{"formula": "trigonal Se", "sg": "P3221", "xc": "HSE06", "lattice constant a [Å]": 4.849, "c [Å]": 4.885, "lab value": "a = 4.36 Å (hexagonal, 298 K)"}
{"formula": "Ba1 Nd2 O10 Ti3", "sg": "P2₁/m, monoclinic", "xc": "PBEsol", "remark": "it relaxed far from the starting structure", "clamped-ion dielectric permittivity ε(∞)": 5.39}
{"formula": "Li(H2SeO3)(HSeO3)", "sg": "Pc", "xc": "vdW-DF-cx", "ΔHf [eV per atom]": -1.09, "lab value": "formation enthalpy -1371.7 kJ/mol (single crystal, 298.15 K, solution calorimetry)"}
{"formula": "zircon-type HoPO₄", "xc": "rev-vdW-DF2", "remark": "without LO-TO splitting", "highest phonon wavenumber at q = 0 (without LO–TO splitting) [cm⁻¹]": 1028, "lab value": "highest zone-centre phonon 1057 cm⁻¹ (Raman)"}
{"formula": "ilmenite NiTiO3", "sg": "R-3", "case": "on the r2SCAN+U structure", "xc": "G0W0@r²SCAN+U with spin-orbit coupling", "calculated band gap [eV]": 4.31}
{"formula": "rock-salt CaSe", "sg": "Fm-3m", "xc": "MS2", "polycrystalline shear modulus G [GPa]": 35.8, "isotropic modulus of elasticity E [GPa]": 87.4, "Poisson's ratio (polycrystalline average)": 0.220, "elastic stiffness constant C11 [GPa]": 117, "elastic stiffness constant C12 [GPa]": 19.4, "elastic stiffness constant C13 [GPa]": 19.4}
{"formula": "BiPS4", "sg": "Ibca", "case": "on the r2SCAN+rVV10 structure", "xc": "r²SCAN+rVV10 with independent particles and HSE06's gap, where absorption reaches 1 per μm", "calculated optical band gap [eV]": 2.45}
{"formula": "Cl2 Cr1", "sg": "Pnnm, orthorhombic", "xc": "rev-vdW-DF2", "lattice constant a [Å]": 5.874, "b [Å]": 6.577, "c [Å]": 3.411, "lab value": "a = 6.621, b = 5.957, c = 3.48 Å (diffraction, on the paper's own axes)"}
{"formula": "Pd2ZrGa", "sg": "Fm-3m", "xc": "r²SCAN+rVV10", "mean atomic volume [Å³ per atom]": 16.3}
{"formula": "Br1 S1 Sb1", "sg": "Pnma, orthorhombic", "xc": "RPBE", "remark": "it relaxed far from the starting structure", "ΔHf [eV per atom]": -0.44}
{"formula": "hexagonal LuMnO₃", "sg": "P6₃cm, hexagonal", "xc": "rev-vdW-DF2", "ΔHf [eV per atom]": -2.81}
{"formula": "Eu1 Pd2 Si2", "sg": "I4/mmm, tetragonal", "xc": "PBE+D3", "ΔHf [eV per atom]": -0.88}
{"formula": "Mn3 O8 Ta2", "sg": "I4₁/a, tetragonal", "case": "on the r2SCAN+U structure", "xc": "HLE17", "calculated direct band gap [eV]": 2.64}
{"formula": "Magnéli phase V₅O₉", "xc": "r²SCAN0", "calculated direct band gap [eV]": 2.76, "lab value": "band gap 0.2 eV"}
{"formula": "Ni1 O4 W1", "sg": "P2/c, monoclinic", "xc": "PBE+U", "clamped-ion dielectric permittivity ε(∞)": 5.21}
{"formula": "spinel MnFe2O4", "sg": "Fd-3m", "xc": "HSE06+D3", "remark": "D3 may have made this false", "polycrystalline shear modulus G [GPa]": 66.5, "isotropic modulus of elasticity E [GPa]": 178, "Poisson's ratio (polycrystalline average)": 0.337, "elastic stiffness constant C11 [GPa]": 239, "elastic stiffness constant C12 [GPa]": 153, "elastic stiffness constant C13 [GPa]": 153}